| Compound | Symmetry | Case | Functional | Remark | Result | measured |
|---|---|---|---|---|---|---|
| InAl3BP5 | R3m, #160 | - | LDA | - | V/N 19.2 Å³/atom | - |
| Heusler NbCo2Al | - | - | PBEsol+DMFT | - | maximum PM-phase persistent d-shell moment 0.567 μ_B; instantaneous d-shell moment (maximum over sites) 1.709 μ_B; ratio of the quasiparticle effective mass to the band mass 2.069 | - |
| AgAlSe2 | P-4m2, #115 | -3% biaxial strain in the (001) plane | r2SCAN+D3(BJ) | - | strain energy 9.812 meV/atom; average in-plane stress (tensile positive) -2.199 GPa | - |
| C6H6IP | P2_1/m, #11 | -2.4% uniaxial strain along [010] | HSE03 | - | calculated lowest direct bandgap 3.654 eV | - |
| MnS2 | R-3m, #166 | on the lattice of TiS2 | r2SCAN | - | calculated electronic band gap 0.56 eV | unstrained MnS2 (Pa-3): band gap 2.0 eV (approximate value quoted from Zhou et al.) |
| Hf2FeAl | P4/mmm, #123 | - | PBEsol+SOC | - | net spin moment 0.22 Bohr magnetons per atom | - |
| Ta3Ru3GeSi2 | P-62m, #189 | - | SevenNet-0 (machine-learned potential) | - | V/N 15.3 Å³/atom | - |
| InGa4AlP6 | Pmm2 | +2% uniaxial strain along [001] | HSE06 | - | calculated electronic band gap 2.15 eV | - |
| Al6N2P3As | P3m1, #156 | - | LAK | - | calculated electronic band gap 0.15 eV | - |
| UCu2P2O10 | C2/m | - | HISS | - | calculated electronic band gap 4.95 eV | - |
| Fe2Co3PtNi2 | Pmm2, #25 | - | HSE12s | doubtful: the cell isn't fully relaxed | mean density of states in a window of roughly ±0.2 eV centred on EF 0.237 states/eV per atom; spin polarization near the Fermi level -21.77 %; maximum spin magnetic moment on a single atom 3.602 μ_B | - |
| YNiGe2 | Cmcm, #63 | +2% biaxial strain in the (010) plane | r2SCAN | - | cell parameter a 4.184 angstrom; unit-cell parameter b 16.33 angstrom; c 4.188 angstrom; D_calc 6.798 g cm⁻³; avg. NN distance rNN 2.509 angstrom; shortest Ge–neighbor distance in the first coordination shell 2.279 angstrom | - |